Calculated properties

PET-MAD-S 1.6 (machine-learned potential) gives ordered Mg0.6Hg0.4Se (space group I-4m2) a volume of 27.7 Å³ per atom.

r2SCAN meta-GGA predicts that hemusite (Cu6SnMoS8) (at 2 gigapascals) has a calculated band gap of 0.89 eV.

MACE-MPA-0 (machine-learned potential) gives HgMn6S7 (space group I-4m2) an elastic constant C44 of 14.92 GPa, a Poisson's ratio (Hill average) of 0.374, a longitudinal speed of sound in a polycrystal of 3.497 km/s, a transverse speed of sound in a polycrystal of 1.567 km/s and an elastic Debye temperature of 184.8 K.

In the lab, In0.8Ga0.2As (alloy, zinc blende, F-43m) shows a band gap of 0.51 eV (film, 300 K, photoluminescence). HISS gives ordered In0.8Ga0.2As (space group I-4) (in the In4GaP5 lattice) a calculated smallest direct gap of 1.668 eV.

DFT (PBEsol) predicts that A15 Cr3Pt (space group Pm-3n) (+1.5% biaxial strain in the (111) plane) has a calculated band gap of 0.00 eV.

DFT (PBEsol) predicts that Zr2Hf4TaMoGe4 (space group I4mm) has a volume of 18.2 Å³ per atom.

r2SCAN meta-GGA predicts that Hf6InBi (space group Pm-3) (on the lattice of Ti6InBi) has a density of states within about 0.2 eV of the Fermi level of 0.966 states/eV per atom.

r2SCAN meta-GGA predicts that ordered Cd0.2Zn0.8O (space group I4/mmm) (-2% (001) biaxial strain) has an energy relative to the unstrained cell of 6.729 meV/atom and a mean in-plane stress, positive in tension of -5.312 GPa.

G0W0+BSE gives C8H26Al2N4 (space group P-1) (at 1.5 gigapascals) a binding energy of the lowest direct exciton of 1.006 eV, an energy of the lowest bright exciton of 5.134 eV and a refractive index at 589 nm with excitons of 1.721.

DFT (PBEsol) gives MnRhP (space group P-62m) a volume of 12.7 Å³ per atom.

MACE-MPA-0 (machine-learned potential) predicts that Nb3Hf2Ta3C8 (space group P2/m) has a bulk modulus of 336 GPa.

r2SCAN meta-GGA predicts that Zr5S4 (space group I4/m) (at 10 gigapascals) has a calculated band gap of 0.00 eV.

r2SCAN meta-GGA gives Rb2VI5Br (space group I4mm) a magnetic moment of 0.11 μB per atom.

HSE06 hybrid DFT gives Na2CdSiSe4 (space group I-42m) a lattice constant a of 5.791 Å, a lattice constant c of 13.42 Å, a density of 3.706 g/cm³ and a mean distance to the nearest neighbour of 2.470 Å.

HSE06 hybrid DFT gives WPt3 (space group R-3m) (remark: doubtful) a mean Fermi velocity of 7.052 10⁵ m/s.

DFT (PBEsol) predicts that NbPt (space group P4/nmm) (on the lattice of NbCu) has a bulk modulus of 360 GPa.